Simulation summary

Formula	Space group	System	Functional	Calculated smallest valence-to-conduction band gap at the same k-point [eV]	experimental value
tetragonal PbAl2HfO6	I-42m	-	GGA-PBEsol	3.234	-
hexagonal Ga2TeSe	P-6m2	1 GPa	PBE0@PBE	1.366	GaTe0.5Se0.5 (alloy, monoclinic, C2/m): band gap = 1.8 eV (nanostructure, photoluminescence)
rhombohedral Bi3AlO6	R3	-	PBEsol0	4.058	-
Na4LiF5	I4/mmm	-2% biaxial strain in the (001) plane	GGA-PBE	6.318	-